Computed values

r²SCAN predicts that Mg$_{3}$Y$_{6}$Cu$_{2}$Ni (Cmmm) (+1% biaxial strain in the (010) plane) has a density of states within about 0.4 eV of the Fermi energy of 0.702 states/eV per atom, a ΔE vs. the undeformed cell of 1.094 meV atom⁻¹ and a mean in-plane normal stress in the tension-positive convention of 0.773 GPa. r²SCAN gives La$_{2}$Rh$_{3}$Ge (R$\bar{3}$m) (remark: without LO-TO splitting) an ω$_{max}$(Γ) of 244 1/cm. r²SCAN predicts that Y$_{3}$ScCu$_{4}$Si$_{4}$ (C2/m) (remark: doubtful: the cell and its end members may not have kept one structure) has an energy relative to the composition-weighted average of YCuSi and ScCuSi in their P63/mmc forms of 11.8 meV atom⁻¹. r²SCAN predicts that LaAuOSe (P4/nmm) has a softest optical mode frequency at q = 0 (negative if unstable) of -74.94 1/cm. GGA-PBEsol gives BaMn$_{2}$As$_{2}$O (P4/mmm) (remark: doubtful) a cell parameter along the c axis of 6.504 angstrom. optPBE-vdW predicts that Mo$_{3}$Si$_{4}$ (I4/mmm) has a density of states within about 0.2 eV of the Fermi energy of 0.268 states/eV per atom. PET-OMAD-S (machine-learned potential) predicts that MgBeZn$_{2}$Se$_{4}$ (R3m) has a volume per atom of 21.9 Å³ per atom. r²SCAN predicts that Pb$_{3}$SnTe$_{4}$ (C2/m) (remark: doubtful) has a hole effective mass (harmonic mean over directions) of 0.108 m_e. r²SCAN gives Nb3TiMo4 (P4/mmm) a volume per atom of 16.4 Å³ per atom. LAK gives AgCaCoH6 (F-43m) a volume per atom of 9.2 Å³ per atom. HSE gives TaTi$_{3}$Ge$_{2}$ (I4mm) (remark: without LO-TO splitting) an ω$_{max}$(Γ) of 392 1/cm. r2SCAN+D4 gives CsGaNH (P3m1) a calculated band gap E$_{g}$ of 1.36 eV. MACE-MPA-0 (machine-learned potential) gives BaSr$_{3}$Au$_{2}$O$_{4}$I$_{2}$ (Cm) a transverse elastic wave velocity in the polycrystal of 1.505 km/s and a Θ$_{D}$ (elastic) of 168.8 K. HSEsol gives WP2 (C2/m) (+1.5% uniaxial strain along [100]) a calculated band gap E$_{g}$ of 0.00 eV. Experiment gives unstrained WP2 (Cmc21) a band gap of 0 eV (a metal, no gap). WC gives SrMg$_{2}$Pt (R3m) a density of states within about 0.2 eV of the Fermi energy of 0.541 states/eV per atom and an average Fermi velocity of 5.938 10⁵ m/s. vdW-DF3-opt1 gives Na3PSe4 (Pmn21) (remark: doubtful: it includes the strain energy of another functional's geometry) a formation enthalpy of -0.67 eV/atom. PET-OMAD-S (machine-learned potential) gives InGa$_{3}$Sb$_{3}$As (Cm) (remark: without LO-TO splitting) an ω$_{max}$(Γ) of 221 1/cm. r²SCAN predicts that Hg$_{3}$SnSeTe$_{3}$ (P4/mmm) (on the lattice of Pb3SnSeTe3) (remark: without LO-TO splitting) has an ω$_{max}$(Γ) of 114 1/cm. r²SCAN predicts that TiNb$_{2}$N$_{3}$ (P6$_{3}$/mmc) has a ρ$_{ph}$(300 K) in the ab plane of 50.61 μΩ-cm, a ρ$_{c}$ (phonon-limited, 300 K) of 43.40 μΩ-cm, an electron-phonon coupling strength λ of 0.542 and an electron mean free path λ (300 K) of 5.047 nm. PET-MAD-S 1.6 (machine-learned potential) gives SrLa$_{2}$Zn$_{3}$ (P4/mmm) a softest optical mode frequency at q = 0 (negative if unstable) of 47.37 1/cm. BLYP predicts that LaCuZnAl$_{2}$ (I$\bar{4}$m2) has a volume per atom of 20.8 Å³ per atom. r2SCAN+rVV10+SOC predicts that CaSnF$_{6}$ (Fm$\bar{3}$m) has a volume per atom of 18.5 Å³ per atom. vdW-DF2 gives KBeSb (P$\bar{6}$m2) a formation enthalpy of -0.31 eV/atom. TASK gives ordered Ge$_{0.125}$Si$_{0.875}$ (Amm2) a calculated band gap E$_{g}$ of 0.90 eV.